| compound | symmetry | case | theory | result | measured |
|---|---|---|---|---|---|
| chalcopyrite CuGaTe2 | - | - | RS-DDH | theoretical smallest direct gap 1.035 eV | band gap = 1.18 eV (chalcopyrite) |
| ordered Sc0.5Al0.5N | P4/mmm | +0.8% biaxial strain in the (001) plane | r2SCAN | theoretical smallest direct gap 1.165 eV | - |
| Sr3Ca3SnS8 | R-3m | +3% uniaxial strain along [11-20] | PBEsol | theoretical smallest direct gap 1.017 eV | - |
| ordered Si0.25Ge0.75 | R3m | +3% biaxial strain in the (0001) plane, other dimensions held | r2SCAN+rVV10 | theoretical smallest direct gap 0.176 eV | - |
| spinel CdIn2O4 | - | +1% uniaxial strain along [001], other dimensions held | r2SCAN | theoretical smallest direct gap 1.587 eV | - |
| LiO | P42/mnm | +0.8% uniaxial strain along [100] | HSE06 | theoretical smallest direct gap 5.948 eV; energy relative to the unstrained cell 0.026 meV/atom; uniaxial stress, positive in tension 0.132 GPa | unstrained LiO (P63/mmc): optical gap = 3.0 eV (powder, 295 K, UV/Vis diffuse reflectance) |
| CsRb2Au3Br6 | C2/m | on the lattice of CsK2Au3Br6 | B1WC | theoretical smallest direct gap 4.591 eV | - |
| Al4BP5 | R3m | on the lattice of Al4BAs5 | LAK | theoretical smallest direct gap 1.368 eV | - |
| ordered Si0.75Ge0.25TeI | P1 | -0.75% biaxial strain in the (010) plane | r2SCAN+D3(BJ) | theoretical smallest direct gap 1.025 eV | - |
| ordered Mg0.75Zn0.25O | Pmm2 | at 12 GPa | LC-ωPBE | theoretical smallest direct gap 10.41 eV | - |
| NaLi2AgI4 | I-42m | -4.5% uniaxial strain along [110] | r2SCAN | theoretical smallest direct gap 3.578 eV | - |
| Na2Li2CaP2 | R-3m | on the lattice of Na2Li2SrP2 | HSE06 | theoretical smallest direct gap 1.727 eV | - |
| Pb4SnS4Se | R-3m | +2% biaxial strain in the (0001) plane, other dimensions held | GAM | theoretical smallest direct gap 0.786 eV | - |
| VOCl2Br | C2/m | - | GW (G0W0@r2SCAN) | theoretical smallest direct gap 2.577 eV | - |
| CsCl-type CsI | Pm-3m | at 0.5 GPa | r2SCAN0 | theoretical smallest direct gap 6.080 eV | CsI (Pm-3m): band gap = 6.0 eV (approximate, undoped) |
| Cs2LiGaCl6 | Fm-3m | at 1 GPa | TPSS | theoretical smallest direct gap 2.771 eV | - |
| BN | Fmm2 | +4.5% shear strain between [100] and [010] | GW (G0W0@HSE06) | theoretical smallest direct gap 6.772 eV | BN (hexagonal (h-BN), P63/mmc): smallest direct gap = 6.4 eV (film, 300 K, photocurrent spectroscopy) |
| RbZnSb | P-6m2 | on the lattice of KZnSb | r2SCAN | theoretical smallest direct gap 1.058 eV | - |
| Rb2KIrF6 | Fm-3m | - | GLLB-SC | theoretical smallest direct gap 4.489 eV | - |
| Al6Si5 | R-3c | - | DD-RSH-CAM | theoretical smallest direct gap 1.117 eV | - |
| Pb3Se2Te | P-3m1 | - | TM | theoretical smallest direct gap 0.536 eV | - |
| InS | Pnnm | -4.5% biaxial strain in the (010) plane, other dimensions held | r2SCAN | theoretical smallest direct gap 2.022 eV | unstrained InS (orthorhombic, Pnnm): smallest direct gap = 2.58 eV (single crystal, 10 K, optical absorption) |
| Sr2CdAsSb | Cmc21 | +0.5% biaxial strain in the (010) plane | HSE06 | theoretical smallest direct gap 0.958 eV; energy relative to the unstrained cell 0.399 meV/atom; mean in-plane stress, positive in tension 0.402 GPa | - |
| MgAg2GeO4 | I-4 | - | PBEsol | theoretical smallest direct gap 0.351 eV | - |